In experiments on NaYS2 (R-3m), the volume is 22.49 Å³/atom (302 K, diffraction). MS2 predicts that sodium yttrium sulfide in P3̄m1, no. 164 has a mean atomic volume of 22.9 Å3/atom. r²SCAN predicts that V₂MoN₃ in R32, no. 155 (in the unit cell of Ta₂MoN₃) has an avg. NN distance rNN of 2.191 Å and a mean V-site bond distance (CN = 6) of 2.207 Å. LDA+U predicts that AgCuAl₂O₄ in P6̄m2, no. 187 ((0001) plane strained biaxially by -2.4%) has a low-frequency dielectric constant of 9.8. HSE gives CaIrSn₃ in I4mm, no. 107 (remark: doubtful: it includes the strain energy of another functional's geometry) a ΔEf of -0.44 eV/atom. PET-MAD-S 1.6 (machine-learned potential) predicts that InAl₅P₄Bi₂ in P3m1, no. 156 has a ΔEf of -0.34 eV/atom. GGA-PBEsol predicts that AgCu2InSe4 in I-42m (on the lattice of AgCd2InSe4) has a min. optical phonon freq. at Γ (imag. as negative) of 56.83 cm⁻¹. r²SCAN predicts that Cd2Mg3ZnS6 in Cm has a mean atomic volume of 23.0 Å3/atom. BEEF-vdW predicts that 2H-TaS2 in P63/mmc (+3% uniaxial strain along [11-20], other dimensions held) has a min. optical phonon freq. at Γ (imag. as negative) of 11.16 cm⁻¹. r²SCAN+rVV10+SOC gives TaW₂Mo in C2/m, no. 12 a ΔEf of -0.08 eV/atom. LDA predicts that HfV₂S₄Se₂ in P3̄m1, no. 164 (remark: doubtful) has a mean atomic volume of 18.1 Å3/atom. r²SCAN gives Mg₃ZnS₃Te in R3m, no. 160 (remark: doubtful) a hole effective mass (harmonic mean over directions) of 0.579 m_e. HSE gives Ba₂Co₃IrCu₂ in Pm, no. 6 (remark: doubtful) a BaIr₂Cu–BaCo₂Cu mixing energy (R3m endmembers as reference) of -39.30 meV atom⁻¹. MACE-MPA-0 (machine-learned potential) gives Sr₂CdO₃ in Immm, no. 71 an arithmetic mean of the Voigt and Reuss shear moduli of 38.71 GPa, an E_VRH of 99.77 GPa, a Poisson's ratio (Voigt–Reuss–Hill average) of 0.289, a polycrystalline longitudinal elastic wave velocity vl of 4.869 km s⁻¹, a polycrystalline transverse sound velocity of 2.654 km s⁻¹ and a Debye temperature (elastic) of 343.4 K. When TiSe (P63/mmc) is measured, the volume is 17.06 Å³/atom (diffraction). LDA predicts that titanium(II) selenide in P6₃/mmc, no. 194 has a mean atomic volume of 16.6 Å3/atom. r²SCAN predicts that Si5Ge3Sn2 in R3m (at 1 GPa) has a mean atomic volume of 23.3 Å3/atom. When unstrained InSe (P-6m2) is measured, the band gap is 1.31 eV (4 K, near-band-edge photoluminescence peak). HLE17 gives ε-InSe in P-6m2 (+2.4% biaxial strain in the (0001) plane) a calculated band gap Eg of 0.45 eV. HISS predicts that Ta₅V in P4/mmm, no. 123 (uniaxial strain ∥ [110]: +3%) (remark: without LO-TO splitting) has a top zone-centre optical mode of 237 cm⁻¹. HSE gives Tl₂HgSiSe₄ in I4̄2m, no. 121 (+2.4% [110]/[001] shear strain) an avg. NN distance rNN of 2.610 Å, a shortest Tl nearest-neighbour distance of 3.357 Å and a maximum first-shell bond length around thallium of 4.099 Å. r²SCAN gives B₃PAsSb in Cm, no. 8 (uniaxial strain ∥ [100]: -1.6%) a calculated band gap Eg of 0.88 eV. SCAN gives WSiC₂ in P6₃mc, no. 186 a mean density of states in a window of roughly ±0.2 eV centred on EF of 0.329 states/eV per atom. r²SCAN+SOC gives RuWN in Imma, no. 74 a mean density of states in a window of roughly ±0.2 eV centred on EF of 0.558 states/eV per atom. GGA-PBEsol predicts that FrAgF₅ in C2/m, no. 12 has a ΔEf of -1.53 eV/atom. LDA gives CoV in Pm3̄m, no. 221 a mean density of states in a window of roughly ±0.2 eV centred on EF of 1.543 states/eV per atom, a Fermi-surface average of vF of 2.353 10⁵ m/s, a spin polarisation near the Fermi level of 25.41 % and a maximum local spin moment of 1.052 μB. LC-ωPBE gives NaO in P63/mmc (at 1.5 GPa) a calculated band gap Eg of 9.85 eV. MACE-MPA-0 (machine-learned potential) gives Sc2TiZn6 in P6/mmm (remark: without LO-TO splitting) a top zone-centre optical mode of 227 cm⁻¹. rMS-RPBEl predicts that Hf₄Ta₄SiGe₃ in Amm2, no. 38 (remark: doubtful: it includes the strain energy of another functional's geometry) has a ΔEf of -0.61 eV/atom. In experiments on unstrained Cu2CdSnTe4 (tetragonal, I-42m), a = 6.196 Å and the density is 6.1318 g/cm³ (calculated from lattice parameters, X-ray diffraction). r²SCAN gives stannite Cu₂CdSnTe₄ (uniaxial strain ∥ [001]: -1.6%) a cell parameter a of 6.292 Å, a length of lattice vector c of 12.17 Å, a ρ_calc of 5.984 g/cc, an avg. NN distance rNN of 2.642 Å, a shortest Te nearest-neighbour distance of 2.583 Å and a maximum first-shell bond length around tellurium of 2.837 Å. r²SCAN+D3(BJ)-ATM+SOC predicts that Li₃Ti₃Ir₃SnSi₂ in Imm2, no. 44 (biaxially strained by +2.25% in the (100) plane, cell otherwise fixed) has a strain energy Es of 17.37 meV atom⁻¹ and an average in-plane stress (σxx + σyy)/2 (tensile > 0) of 8.454 GPa. GGA-PBEsol predicts that Mn3FeAu2C2 in Pm has a ΔEf of -0.03 eV/atom. r²SCAN+SOC gives orthorhombic platinum monogermanide ((100) plane strained biaxially by -1.5%) a mean density of states in a window of roughly ±0.2 eV centred on EF of 0.234 states/eV per atom, a strain energy Es of 4.720 meV atom⁻¹ and an average in-plane stress (σxx + σyy)/2 (tensile > 0) of -3.179 GPa. GGA-PBEsol gives MgCrTeO₆ in P312, no. 149 a mean density of states in a window of roughly ±0.2 eV centred on EF of 0.452 states/eV per atom, a spin polarisation near the Fermi level of 100 %, an arithmetic mean of the Voigt and Reuss shear moduli of 64.12 GPa, an E_VRH of 165.0 GPa, an elastic modulus C11 of 279.7 GPa and an elastic modulus C12 of 137.2 GPa. GGA-PBEsol predicts that Hf4GeSi in I422 has an elastic modulus C33 of 265.4 GPa, an elastic modulus C44 of 122.2 GPa, an orientationally averaged unscreened plasma frequency of 3.661 eV, an ab-plane unscreened plasma frequency of 2.853 eV, a c-axis Drude plasma frequency of 4.892 eV and a ρ × λ (directional average) of 18.21 10⁻¹⁶ Ω m².